First-principles data

Crystal; Symmetry; System; Functional; Remark; Result; experiment
cubic SrF2; Fm-3m; on the r2SCAN structure; LC-ωPBE; -; calculated minimum direct band gap 14.72 eV; -
zinc-blende manganous sulfide; -; -; PBE+D3; "D3 may have made this false; in its own antiferromagnetic order"; magnetic moment per atom 0.00 μB per atom; -
Ag₂PdO₂; Immm, orthorhombic; -; DFT (PBEsol); -; heat of formation -0.21 eV atom⁻¹; -
BaIrO3; Pm-3m; -; HSEsol; -; magnetic moment per atom 0.20 μB per atom; BaIrO3 (C2/m): net moment 0.006 μB/atom (a weak ferromagnet's, saturated only at 20 T, at 5 K)
tetraindium triselenide; Pnnm, orthorhombic; -; r2SCAN0; -; heat of formation -0.63 eV atom⁻¹; -
Tl₂BiP₂S₇; C2/c, monoclinic; -; rev-vdW-DF2; -; heat of formation -0.41 eV atom⁻¹; -
EuZn2P2; P-3m1; -; r2SCAN+rVV10; -; "unit-cell parameter a 4.043 Å; lattice parameter c 6.849 Å"; a = 4.087, c = 7.007 Å (300 K, powder XRD)
Ba₃Ta₂Se₉; P2₁/c, monoclinic; -; vdW-DF3-opt2; -; mean atomic volume 28.0 Å³/atom; volume 28.37 Å³/atom (273 K, diffraction)
Aurivillius-phase strontium bismuth niobium oxide; Cmc2₁, orthorhombic; -; r2SCAN+D3; -; "unit-cell parameter a 24.786 Å; lattice parameter b 5.549 Å; lattice parameter c 5.555 Å"; a = 25, b = 5.506, c = 5.506 Å (diffraction, on the paper's own axes)
lithium azide; C2/m, monoclinic; -; r2SCAN meta-GGA; -; "effective isotropic shear modulus μ 17.6 GPa; polycrystalline Young's modulus E 45.7 GPa; isotropic Poisson ratio ν 0.301; elastic stiffness coefficient c11 68.4 GPa; elastic stiffness coefficient c12 20.3 GPa; elastic stiffness coefficient c13 14.3 GPa"; -
La4InSbS9; P41212; -; HSE06 hybrid DFT; -; calculated bandgap 3.21 eV; optical gap 2.07 eV
orthorhombic dicalcium germanide; -; -; PBE0; -; "unit-cell parameter a 7.698 Å; lattice parameter b 4.841 Å; lattice parameter c 9.054 Å"; a = 7.734, b = 4.834, c = 9.069 Å (diffraction, on the paper's own axes)
hcp elemental cadmium; P6₃/mmc, hexagonal; -; DFT-LDA; -; mean atomic volume 19.9 Å³/atom; volume 21.59 Å³/atom (diffraction)
tin hexaselenohypodiphosphate; P2₁/c, monoclinic; at the r2SCAN+rVV10 geometry; G0W0 from HSE06; -; calculated minimum direct band gap 2.24 eV; band gap 1.73 eV (single crystal)
alpha-germanium(II) sulfide; -; at the r2SCAN+rVV10 geometry; CAM-B3LYP; -; calculated bandgap 4.30 eV; band gap 1.59 eV (single crystal, room-temperature absorption)
3R-silver indium oxide; -; geometry optimized with r2SCAN; mTASK; -; calculated minimum direct band gap 2.29 eV; smallest direct gap 3.0 eV (3-layer polytype, powder, diffuse reflectance)